First-principles data

| Compound | Space group | System | Method | Remark | Result | lab value |
|---|---|---|---|---|---|---|
| Ba2O6VW | Fm-3m, #225 | temperature: 300 | r2SCAN+U | without scattering by spins | phonon thermal conductivity κ_ph in the direction where it is highest, from the Boltzmann equation with r2SCAN+U at 300 K 9.02 W/(m·K); r2SCAN+U BTE mean phonon thermal conductivity at 300 K neglecting phonon-isotope scattering 9.12 W/(m·K); BTE-calculated LTC along the a axis at 300 K using r2SCAN+U 9.02 W/(m·K); b-axis κ_L at 300 K from the phonon BTE with r2SCAN+U 9.02 W/(m·K); c-axis lattice thermal conductivity at 300 K from the Boltzmann transport equation with r2SCAN+U 9.02 W/(m·K) | - |
| Na2S3Zr | C2/m, #12 | - | B3LYP | - | atomic volume 21.8 Å³/atom | - |
| BiTeI | R-3m | - | r2SCAN+rVV10 | - | net spin moment 0.00 μB/atom | - |
| Rb2HgZn2GeTe6 | C2/c | - | DFT-HSE06 | - | computed E_g^dir 0.97 eV | - |
| GaAl(H2S)BrCl5·H2O | P21 | - | DFT-HSE06 | - | computed E_g^dir 5.49 eV | - |
| CdPrRbS3 | Cmcm, #63 | - | DFT-HSE06 | 4f levels left out | computed band gap E_g 3.44 eV | - |
| ScNb2MoC3H | P4/mmm, #123 | - | DFT-PBEsol | - | theoretical density 7.09 g/cm^3; decomposition energy (negative if stable) 129 meV atom⁻¹; density of states at the Fermi level 0.33 per eV per atom | - |
| AlGa2LaN4 | P3_121, #152 | - | DFT-r2SCAN | - | incompressibility 168 GPa | - |
| Ba2Bi5K3O15 | R-3m, #166 | - | r2SCAN+rVV10 | - | smallest principal value of ħω_p 3.43 eV; intermediate principal plasma energy normalized to the largest 1; solar absorptivity of a planar surface 61 %; daylight transmittance at a film thickness of 200 nm 9 %; negative of the ratio of the real to the imaginary part of the permittivity at 555 nm 0.00; power reflection coefficient at 555 nm 10 % | - |
| Al3GeMn2 | C2, #5 | - | DFT-r2SCAN | - | net spin moment 0.00 μB/atom | - |
| GaNi4O8 | I-4m2, #119 | - | DFT-r2SCAN | - | net spin moment 0.23 μB/atom | - |
| C15 Fe2Y | - | double counting: fixed, bands: r2scan, kelvin: 600, wavelength: 5000 | r2SCAN+DMFT at 600 K with a fixed double counting | - | band gap in the paramagnetic state (DMFT optics) 0.0 eV; DMFT reflectance at 5000 nm 83 %; α(5000 nm) from DMFT 26.9 per μm; DMFT optical spectral weight below 0.5 eV relative to band theory 101 %; flat-surface solar absorptivity calculated by DMFT 36 %; T_vis of a 10 nm metal film from DMFT 21 % | - |
| O8SnTi3 | P-4m2, #115 | - | r2SCAN+U | - | theoretical density 4.48 g/cm^3; decomposition energy (negative if stable) 41 meV atom⁻¹ | - |
| GeInS3 | P-31m, #162 | - | r2SCAN+rVV10 | - | incompressibility 35 GPa | - |
| N2Sn5Th2 | I4/mmm, #139 | - | r2SCAN+rVV10 | - | ΔE_f -0.82 eV atom⁻¹ | - |
| Li3Ga3Ge | P-4m2 | - | DFT-r2SCAN | - | theoretical density 4.47 g/cm^3; decomposition energy (negative if stable) 37 meV atom⁻¹; cohesive energy 2.77 eV atom⁻¹; density of states at the Fermi level 0.06 per eV per atom | - |
| F2O23Si10Zn4 | P2_12_12, #18 | - | DFT-r2SCAN | - | incompressibility 42 GPa | - |
| As2GeZn | P-4m2, #115 | - | DFT-HSE06 | - | computed E_g^dir 0.29 eV | As2GeZn (I-42d): band gap 1.15 eV |
| ordered AgMg2.5Cd1.5I9 | P1, #1 | - | r2SCAN+rVV10 | - | ΔE_f -0.91 eV atom⁻¹ | - |
| Bi3Sb6Sn | P1, #1 | - | r2SCAN+rVV10, from the Fermi surface | - | directionally averaged Drude plasma energy 3.65 eV | - |
| IrTe2 | C2/m, #12 | - | vdW-DF-cx | - | ΔE_f -0.25 eV atom⁻¹ | - |
| AlNOZn | I2_12_12_1, #24 | - | r2SCANh | - | ΔE_f -1.71 eV atom⁻¹ | - |
| Ge2SbTe4 | R-3m | - | rev-vdW-DF2 | - | atomic volume 29.5 Å³/atom | - |
| BNiTi | Cmcm, #63 | - | DFT-r2SCAN | - | G 143 GPa; E 353 GPa | - |